compound	symmetry	system	functional	remark	result	experiment
Tl3AsSe3	R3m	pressurized to 0.5 GPa	HSE03	-	volume 29.9 Å³ per atom	Tl3AsSe3 (R3m) at ambient pressure: volume 28.50 Å³/atom (diffraction)
BaNiZnCl6	P312	-	PBEsol	-	bulk modulus 39 GPa	-
Li2ZnGeSe4	I-42m	-	PBEsol	without LO-TO splitting	highest zone-center phonon 375 cm⁻¹	-
In2Ga2Se3Te	R3m	-	r2SCAN+rVV10+SOC	-	formation energy -0.58 eV per atom	-
InGa2Al2N5	R3m	-	PBEsol	-	lowest optical phonon at the zone centre (negative if imaginary) 71.34 cm⁻¹	-
Ag5SnSb	P4/mmm	-	PET-OMat-S (machine-learned potential)	doubtful: it relaxed to a cell whose proportions differ from the given one's by over 8%; without LO-TO splitting	highest zone-center phonon 136 cm⁻¹	-
K3SH	Pm-3m	-	LDA	-	shear modulus (Hill average) 16.86 GPa; Young's modulus (Hill average) 40.85 GPa; elastic constant C11 57.90 GPa; elastic constant C12 6.42 GPa; elastic constant C44 12.62 GPa	-
Cs2KMoBrF5	I4mm	-3% biaxial strain parallel to (001)	CHGNet 0.3.0+D3(BJ) (machine-learned potential)	-	volume 23.0 Å³ per atom	-
PbHg4SeTe4	R3m	-	r2SCAN	-	density 7.319 g/cm³; mean distance to the nearest neighbour 2.842 Å; lattice constant a 4.608 Å; lattice constant c 59.19 Å; mean distance from the Pb site to its 4 nearest neighbours 3.094 Å	-
palmierite-type Ba3Nb2O8	R-3m	-	DD-r2SCANH+SOC	-	calculated smallest direct gap 7.593 eV	-
MoPt5	P-62m	-	PBEsol	-	elastic constant C33 449.8 GPa; elastic constant C44 43.22 GPa; Drude plasma energy (mean over directions) 3.960 eV; Drude plasma energy (in the basal plane) 4.359 eV; Drude plasma energy (along c) 3.008 eV; resistivity times mean free path, ρλ (mean over directions) 9.460 10⁻¹⁶ Ω m²	-
Rb2TiBr6	I4/m	using the Rb2ZrBr6 cell parameters	r2SCAN	-	mean electronic relative permittivity 3.449; long-wavelength refractive index (mean over directions) 1.857	-
LiBa4AgC2O10	I-42m	-	HSE06	doubtful	hole mass (harmonic mean over directions) 2.027 m_e	-
TiAl2Si	I4/mmm	using the ZrAl2Si cell parameters	PBEsol	-	calculated band gap 0.00 eV	-
Cu2CdGeS4	I-42m	-	HSE06	-	calculated smallest direct gap 1.664 eV; hole mass (harmonic mean over directions) 0.422 m_e	Cu2CdGeS4 (orthorhombic, Pmn21): band gap 2.05 eV
Sn3PbSi2	Imm2	-	PET-OMat-S (machine-learned potential)	-	lowest optical phonon at the zone centre (negative if imaginary) 32.50 cm⁻¹	-
K2LiIrCl6	I4/m	-	PBEsol	without LO-TO splitting	highest zone-center phonon 334 cm⁻¹	-
Ag5InO4	P2/m	-	r2SCAN	-	density 8.594 g/cm³; mean distance to the nearest neighbour 2.231 Å; lattice constant a 5.463 Å; lattice constant b 3.205 Å; lattice constant c 7.931 Å; β of the conventional cell 92.08 °	-
KAgO2	C2/c	-	SevenNet-l3i5 (machine-learned potential)	-	volume 20.9 Å³ per atom	-
TiGeSi	Imm2	-	BEEF-vdW	-	formation energy -0.26 eV per atom	-
diamond (C)	-	-1% axial strain in the [110] direction	PET-OMat-S (machine-learned potential)	-	energy relative to the unstrained cell 2.092 meV/atom; uniaxial stress, positive in tension -11.55 GPa	-
RbCdSbBr3Cl3	P1	+0.8% axial strain in the [100] direction	AM05	-	calculated smallest direct gap 3.174 eV	-
Mg3Pt6CoNi2	C2/m	-	r2SCAN	-	density 13.83 g/cm³; mean distance to the nearest neighbour 2.660 Å; lattice constant a 8.008 Å; lattice constant b 7.067 Å; lattice constant c 6.339 Å; β of the conventional cell 108.2 °	-
Ta3VW2C3	P3m1	-	PET-OMat-S (machine-learned potential)	-	formation energy -0.40 eV per atom	-
Sr2Co2OSe2F2	I4/mmm	pressurized to 12 GPa	r2SCAN	-	lowest optical phonon at the zone centre (negative if imaginary) 116.8 cm⁻¹	-
HfNb4	C2/m	-	vdW-DF3-opt2	-	volume 18.5 Å³ per atom	-
CsRb5Au2Br4	C2/m	-1.5% biaxial strain parallel to (001)	r2SCAN	-	lattice constant a 8.431 Å; lattice constant b 14.69 Å; lattice constant c 8.680 Å; density 4.157 g/cm³; mean distance to the nearest neighbour 3.433 Å; shortest distance from Rb to its first shell of neighbours 3.410 Å	-
Rb2Cd2H4ClF	I4/mmm	-	rVV10	-	volume 18.2 Å³ per atom	-
PbGeSe2	P4/nmm	-	r2SCAN	-	formation energy -0.36 eV per atom	-
Ti6IrPd	I4/mmm	-	MS-B86bl	-	volume 16.1 Å³ per atom	-
LuRhH6	R-3m	-	PBEsol	without LO-TO splitting	highest zone-center phonon 2017 cm⁻¹	-
Zr3VN2	Amm2	-	PBEsol	-	formation energy -1.23 eV per atom	-